DFT results

ordered In0.75Al0.25P [I-42m]
functional: SevenNet-l3i5 (machine-learned potential)
ΔHf: -0.34 eV/atom

(100)-oriented yttrium niobate surface [P21], 10.2-Å-thick slab
functional: rSCAN
CBM depth below vacuum: 4.09 eV

SnGeSi4O12 [C2]
functional: rigid-ion Morse (force field)
mean atomic volume: 14.3 Å^3/atom

YN [Fm-3m], (001) surface, 9.6 Å film
functional: SevenNet-0 (machine-learned potential)
surface energy γ: 0.88 J/m²

ordered Ta0.5Nb0.5C [P-6m2], O_C defect (next to 3 Nb and 2 Ta), 6.25% O-doped
functional: DFT (PBE)
lattice constant a: 3.707 Å
c: 4.434 Å
mean dopant–neighbour distance over the 5 closest atoms: 2.224 Å
per-atom volume change ΔV/V0: -0.080 %

ordered Si0.5Sn0.25Ge0.25 [P31m]
functional: GFN1-xTB (tight binding)
mean atomic volume: 24.8 Å^3/atom

Ni3Fe, (111)-oriented film, ~8 Å thick, outermost Ni replaced by Pd
functional: DFT (PBEsol)
remark: doubtful
average distance from each atom to its closest neighbor: 2.444 Å
thickness between the outermost atoms: 6.489 Å
substituent–host NN distance in the slab: 2.485 Å

(110)-oriented CsCl-type cobalt monosilicide surface [Pm-3m], 5.9-Å-thick slab
functional: DFT (PBE)
workfunction: 4.94 eV
lab value: CoSi (P213): work function = 4.87 eV (polycrystal)

(110)-oriented magnesium oxide surface, 10.4-Å-thick slab
functional: r2SCAN meta-GGA
average distance from each atom to its closest neighbor: 2.045 Å
film thickness t from the outermost nuclear positions: 8.823 Å
shortest interatomic distance: 2.000 Å

Si3Ge2C3 [Fmm2]
functional: DFT (PBEsol)
bulk modulus B: 157 GPa

ordered W0.5Mo0.5O3 [Pm], two-dimensional structure, 2-layer-thick film
functional: rev-vdW-DF2
remark: doubtful
ionization potential (IP): 7.87 eV

(110)-oriented Ru2Pt2NiAl5 surface [P4mm], 8.7-Å-thick slab
functional: DFT (PBE)
electronic density of states near the Fermi level (within about 0.2 eV): 0.473 states/eV per atom

ordered Mg0.5Cd0.5Te [P3m1], Sb_Mg defect, 1 out of 9
functional: DFT-LDA
remark: doubtful: the moment doesn't fit the electron count, so bands are partly filled on this k-mesh
calculated largest gap near EF: 0.966 eV
calculated HOMO-LUMO energy gap ΔEHL: 0.000 eV

KMo3S3 [P63/m]
functional: DFT (PBEsol)
lattice constant a: 8.741 Å
c: 4.400 Å
lab value: a = 8.76, c = 4.42 Å

Co3NiSi8 [Pm-3m], neutral V_Co defect, 24-atom supercell, referenced to the pure elements
functional: DFT (PBE)
formation energy: 2.81 eV

(10-10)-oriented mercury telluride surface [P3221], 13.0-Å-thick slab
functional: SevenNet-0 (machine-learned potential)
surface energy γ: 0.01 J/m²

3R-silver indium oxide, Cl_O defect, 1 out of 14
functional: r2SCAN meta-GGA
remark: doubtful: it includes the strain energy of another functional's geometry
substitution energy E_sub: 2.26 eV

Cs2TeSe4 [C2/m]
functional: DFT (PBEsol)
effective mass of electrons: 0.40 m₀

β-silicon nitride, neutral O_i defect, supercell size: 28 atoms, chemical potential limit: N-rich
functional: SevenNet-0 (machine-learned potential)
formation energy: 2.00 eV

In3Ga3Se2Te4 [Cm], two-dimensional structure, 2-layer-thick film
functional: PBE+D3(BJ)
remark: doubtful
CBM depth below vacuum: 4.11 eV

WS2 [P63/mmc], sheet, 1 layer
functional: HSE06 hybrid DFT
calculated Eg (direct): 2.406 eV
lab value: bulk WS2 (P63/mmc): smallest direct gap = 1.97 eV (spectroscopic ellipsometry)

(0001)-oriented alpha-quartz silica surface [P3221], 9.1-Å-thick slab
functional: DFT (PBEsol)
ionization potential (IP): 8.39 eV
lab value: SiO2 (amorphous): ionisation energy = 9.4 eV

PtCoO2 [R-3m], under -2.25% of biaxial strain in the (0001) plane (on the ordered crystal's own axes)
functional: SCAN
electronic density of states near the Fermi level (within about 0.4 eV): 0.198 states/eV per atom

(11-20)-oriented ordered Ga0.5Al1.5O3 surface [R-3], 7.3-Å-thick slab
functional: DFT (PBEsol)
CBM depth below vacuum: 4.30 eV